Calculated properties

MgGa$_2$HfO$_6$ (R3, rhombohedral), -1.2% [11$\bar{2}$0] uniaxial strain / GGA-PBEsol / atomic volume: 10.5 Å³ per atom
In4GaNAs4 (I-4) / r2SCANh / atomic volume: 23.9 Å³ per atom
InGa$_3$P$_4$ (Pm, monoclinic) / PET-OMat-S (machine-learned potential) / atomic volume: 22.2 Å³ per atom
ilmenite-type zinc metasilicate / MS1 / atomic volume: 9.1 Å³ per atom [experimental value: ZnSiO3 (C2/c): volume 11.05 Å³/atom (diffraction)]
Pb$_2$HgSTe$_2$ (Imm2, orthorhombic) / MACE-MPA-0 (machine-learned potential) / atomic volume: 32.1 Å³ per atom
MoAu$_5$ (Cmmm, orthorhombic) / SevenNet-0 (machine-learned potential) (remark: not the ground state) / atomic volume: 17.4 Å³ per atom
aluminum niobate (F$\bar{4}$3m, cubic) / HSE / atomic volume: 23.4 Å³ per atom
Sc$_3$RhIn$_3$Si$_2$ (P$\bar{6}$2m, hexagonal) / PET-OMAD-S (machine-learned potential) / atomic volume: 18.9 Å³ per atom